Simulation summary

With r2SCAN+rVV10, we obtain for Zr<sub>2</sub>N<sub>2</sub>S (P6<sub>3</sub>/mmc, no. 194) a lattice thermal conductivity along the a axis at 300 K from the Boltzmann transport equation with r2SCAN of 24.42 W/(m K), a b-axis κ<sub>l</sub> at T = 300 K obtained by solving the BTE with the r²SCAN functional of 24.42 W/(m K), a c-axis lattice thermal conductivity at 300 K from the Boltzmann transport equation with r2SCAN of 13.18 W/(m K), a phonon mean free path at 50% cumulative lattice thermal conductivity at 300 K (BTE, r2SCAN) of 42.5 nm, an isotropic average of the lattice thermal conductivity tensor at 300 K without isotopic disorder (phonon Boltzmann equation, r2SCAN meta-GGA) of 21.65 W/(m K) and a r2SCAN BTE 4ph share of heat-carrying phonon scattering at T = 300 K of 2.7 %. Calculations on Ag2HgSnTe4 (I-4, tetragonal) (carriers: holes, per-atom: 0.1) with r²SCAN yield a superconducting critical temperature T<sub>c</sub> at a hole concentration of 0.1 per atom in r2SCAN of 0.0 K, an anisotropic T<sub>c</sub> at a doping of 0.1 holes per atom (r2SCAN) of 0.0 K, an EPC constant λ at a p-type doping level of 0.1 holes/atom (r2SCAN) of 0.27 and a r2SCAN logarithmically averaged phonon energy ħω_log at a doping of 0.1 holes per atom of 5.2 meV. Calculations on betaII-lithium iron orthosilicate (temperature: 300) with Boltzmann equation in r2SCAN+U yield a r2SCAN+U BTE mode-averaged phonon linewidth normalized by frequency at 300 K of 1.38 % and a coherence fraction κ<sub>C</sub>/κ<sub>L</sub> at 300 K (r2SCAN+U, BTE) of 3.19 %. With r2SCAN+rVV10, we obtain for Sn<sub>4</sub>TeS<sub>3</sub> (Pm, no. 6) a magnetic moment per atom of 0.00 μ_B/atom. With HSE06, we obtain for Y<sub>7</sub>ScO<sub>12</sub> (C2/c, no. 15) a calculated E<sub>gap</sub> of 5.54 eV. With r2SCAN+rVV10, we obtain for Ni<sub>3</sub>Te<sub>2</sub> (P2<sub>1</sub>/m, no. 11) a hyperbolic window width ΔE of 0.00 eV, a CIELAB chroma of 11, a L* of 73.2, a colour coordinate a* of 7, a b* component in CIE L*a*b* color space of 9 and a lowest of the three principal plasma energies of 2.56 eV. Calculations on spinel ZFO with r2SCAN+U yield an incompressibility of 184 GPa. Measurements on ZnFe2O4 (Fd-3m) find a bulk modulus of 178 GPa (spinel, powder, 298 K, isothermal, third-order Birch-Murnaghan fit, high-pressure X-ray diffraction). Calculations on CdZn<sub>3</sub>Se<sub>4</sub> (Pmn2<sub>1</sub>, no. 31) with HSE06 yield a calculated E<sub>gap</sub> of 2.10 eV. In experiments on CdZn3Se4 (alloy, F-43m), the band gap is 2.46 eV (film, 15 K, photoluminescence). Calculations on Hg<sub>5</sub>Te<sub>4</sub>Se (R3m, no. 160) with r2SCAN+rVV10 yield a light transmittance τ<sub>v</sub> of a layer of thickness 10 nm under daylight illumination of 37 %, a plasmonic FOM (−Re ε/Im ε) at 633 nm of 0.00, a reflectance (633 nm) of 40 %, a polarization-dependent reflectance difference (633 nm) of 1 points and a CIELAB a* − b* of -6.2. Calculations on LiGaTeS (Pna21) (temperature: 300, mass of: Li, mass: 107.9) with Boltzmann equation in r2SCAN, with Li's mass set to 107.9 yield a relative coherence contribution to the lattice thermal conductivity at 300 K (BTE, r2SCAN, one element's mass changed) of 4.80 %, a four-phonon contribution to the total scattering rate of heat-carrying phonons at 300 K with one element's mass modified (BTE, r2SCAN) of 9.9 %, a phonon mean free path at 50% cumulative lattice thermal conductivity at 300 K (BTE, r2SCAN, one element's mass changed) of 99.6 nm, an a-axis lattice thermal conductivity κ<sub>lat</sub> at 300 K with mass substitution on one element (r2SCAN, phonon BTE) of 2.09 W/(m K), a b-direction κ<sub>ph</sub> at 300 K from the Peierls–Boltzmann equation at the r²SCAN level, with one element assigned a different atomic mass of 2.15 W/(m K) and a phonon thermal conductivity in the c direction at 300 K from the BTE with r2SCAN force constants and one element assigned a different mass of 2.52 W/(m K). Calculations on rock-salt zirconium monocarbide with r²SCAN yield a density ρ of 6.56 g/cc, a formation energy with respect to competing phases of -20 meV per atom, an E<sub>coh</sub> per atom of 7.65 eV per atom and a density of states at the Fermi level of 0.13 per eV per atom. Experimentally, it has a density of 6.73 g/cm³ (cubic, 293 K) and a cohesive energy of 7.93 eV per atom (NaCl type). With r²SCAN, we obtain for Sc<sub>2</sub>C (discandium carbide) (P-3m1, no. 164) a highest magnetic moment on any atom of 0.10 Bohr magnetons, a J<sub>s</sub> of 0.00 T, a magnitude of the spin polarization at the Fermi level of 0.00 % and a magnetic energy difference ΔE = E<sub>other</sub> − E<sub>FM</sub> (lowest-energy other order) of -26 meV per magnetic atom. With r2SCAN, for the best-conducting or the mean polarisation, we obtain for ThBiSb (P4/nmm, no. 129) (remark: above a zero of ε1 at 1.65 eV that is too damped to count) a lowest plasmon excitation energy (polarization-averaged or polarized along the best-conducting direction) of 15.24 eV. With r²SCAN, we obtain for YZrSn (I4/mmm) a density ρ of 6.27 g/cc, a formation energy with respect to competing phases of 27 meV per atom, an E<sub>coh</sub> per atom of 5.04 eV per atom and a density of states at the Fermi level of 0.57 per eV per atom. With r2SCAN, at 300 K with vibrations, we obtain for CrF<sub>3</sub> (chromium trifluoride) (R-3c, no. 167) a vibrationally corrected r²SCAN volume at 300 K of 11.96 Å3/atom. With strained cells' levels (r2SCAN, without spin-orbit coupling), we obtain for Mg<sub>2</sub>In<sub>2</sub>Se<sub>5</sub> (P-3m1, no. 164) a deformation potential Ξ of the conduction band of 3.2 eV. With r²SCAN, we obtain for CaZnOS (calcium zinc oxysulfide) (P6<sub>3</sub>mc, no. 186) a density ρ of 3.69 g/cc, a formation energy with respect to competing phases of 5 meV per atom and an E<sub>coh</sub> per atom of 4.43 eV per atom. When CaZnOS (P63mc) is measured, the density is 3.66 g/cm³ (hexagonal, calculated from lattice parameters). With r²SCAN, we obtain for Nd<sub>3</sub>PS<sub>2</sub> (Immm, no. 71) a modulus of elasticity in shear of 51 GPa and an elastic modulus (E) of 129 GPa. Calculations on Ag<sub>2</sub>O<sub>3</sub> (disilver trioxide) (Fdd2, no. 43) with HSE06 yield a calculated smallest direct band-gap energy E<sub>g</sub>,dir of 1.96 eV. Calculations on Au<sub>4</sub>SiO<sub>4</sub> (P4<sub>2</sub>/n, no. 86) with r²SCAN yield an E<sub>form</sub> of -0.84 eV per atom. With r²SCAN, we obtain for ScAu<sub>2</sub> (I4/mmm, no. 139) a calculated E<sub>gap</sub> of 0.00 eV. With r²SCAN, we obtain for BeSnAsP (Cc, no. 9) an E<sub>form</sub> of -0.27 eV per atom. With r2SCAN+rVV10, we obtain for Ag<sub>3</sub>TeSe<sub>4</sub> (Cmmm, no. 65) a modulus of elasticity in shear of 22 GPa and an elastic modulus (E) of 60 GPa. Calculations on FeRh<sub>4</sub>Si<sub>2</sub> (R-3m, no. 166) with r²SCAN yield an incompressibility of 227 GPa.